MACE-MPA-0 (machine-learned potential) gives Ba2CrReO6 (Fm-3m) (remark: without LO-TO splitting) a highest optical phonon frequency at Γ of 606 cm^-1.
PBEsol predicts that CdO (Fm-3m) (at 12 GPa) (remark: without LO-TO splitting) has a highest optical phonon frequency at Γ of 313 cm^-1. Experimentally, CdO (rocksalt, Fm-3m) at ambient pressure has a highest zone-centre phonon of 262 cm⁻¹ (infrared measurements).
MACE-MPA-0 (machine-learned potential) gives Sb2Sc5N7 (I-4m2) (remark: doubtful: it relaxed to a cell whose proportions differ from the given one's by over 8%; without LO-TO splitting) a highest optical phonon frequency at Γ of 555 cm^-1.
rigid-ion Morse (force field) predicts that ordered Zn2Sn0.5Si0.5O4 (I-4) (-1% biaxial strain in the (110) plane) (remark: without LO-TO splitting) has a highest optical phonon frequency at Γ of 854 cm^-1.
PBE+D3(BJ) predicts that 1T-SnS2 (+1.6% biaxial strain in the (0001) plane) (remark: without LO-TO splitting) has a highest optical phonon frequency at Γ of 322 cm^-1. Measurements on unstrained SnS2 (P-3m1) find a highest zone-centre phonon of 339 cm⁻¹ (single crystal, room-temperature far-infrared reflectivity).
AM05 gives B2 W0.5Mo0.5 (remark: without LO-TO splitting) a highest optical phonon frequency at Γ of 192 cm^-1.
PET-OMAD-S (machine-learned potential) predicts that Cd3SSeTe (Imm2) (remark: without LO-TO splitting) has a highest optical phonon frequency at Γ of 246 cm^-1.
PBEsol+D3 gives ordered CdS0.5Se0.5 (P4/mmm) (-1.6% uniaxial strain along [001]) (remark: without LO-TO splitting) a highest optical phonon frequency at Γ of 243 cm^-1.
PET-OMat-S (machine-learned potential) gives TiPtNi2Si4 (Pm) (remark: doubtful: it relaxed to a cell whose proportions differ from the given one's by over 8%; without LO-TO splitting) a highest optical phonon frequency at Γ of 396 cm^-1.
GFN1-xTB (tight binding) predicts that W7Ta (P-4m2) (remark: without LO-TO splitting) has a highest optical phonon frequency at Γ of 399 cm^-1.
MACE-MPA-0 (machine-learned potential) predicts that SnHfGe2 (R3m) (remark: without LO-TO splitting) has a highest optical phonon frequency at Γ of 186 cm^-1.
GFN1-xTB (tight binding) predicts that a sheet of WSe2 (remark: without LO-TO splitting) has a highest optical phonon frequency at Γ of 310 cm^-1.
PBE+D3(BJ) predicts that ScGaSe2Te (R3m) (remark: without LO-TO splitting) has a highest optical phonon frequency at Γ of 268 cm^-1.
optB88-vdW gives NaSb (P4/mmm) (on the lattice of NaBi) (remark: without LO-TO splitting) a highest optical phonon frequency at Γ of 158 cm^-1.
PET-MAD-S 1.6 (machine-learned potential) gives GaAl3B2N6 (P3m1) (remark: without LO-TO splitting) a highest optical phonon frequency at Γ of 1200 cm^-1.
MACE-MPA-0 (machine-learned potential) gives TaCu (P-6m2) (remark: without LO-TO splitting) a highest optical phonon frequency at Γ of 163 cm^-1.
PBEsol gives Li3BaGaTe4 (P-43m) (remark: without LO-TO splitting) a highest optical phonon frequency at Γ of 352 cm^-1.
SevenNet-0 (machine-learned potential) predicts that AgLaTe2 (R-3m) (remark: without LO-TO splitting) has a highest optical phonon frequency at Γ of 109 cm^-1.
PET-MAD-S 1.6 (machine-learned potential) gives HfV3N4 (R-3m) (remark: without LO-TO splitting) a highest optical phonon frequency at Γ of 618 cm^-1.
PBE+D3(BJ) gives HfSiS (P4/nmm) (on the lattice of HfSiSe) (remark: without LO-TO splitting) a highest optical phonon frequency at Γ of 324 cm^-1.
r2SCAN gives antiperovskite La3InN (remark: without LO-TO splitting) a highest optical phonon frequency at Γ of 292 cm^-1.
PET-OMAD-S (machine-learned potential) predicts that TiMo3CN3 (P3m1) (remark: without LO-TO splitting) has a highest optical phonon frequency at Γ of 696 cm^-1.
PBEsol predicts that ordered Sc0.5In0.5N (R-3m) (+1% biaxial strain in the (0001) plane) (remark: without LO-TO splitting) has a highest optical phonon frequency at Γ of 568 cm^-1.
r2SCAN+D3(BJ)-ATM gives ZrSn3S8 (R-3m) (+1.6% uniaxial strain along [0001], other dimensions held) (remark: without LO-TO splitting) a highest optical phonon frequency at Γ of 332 cm^-1.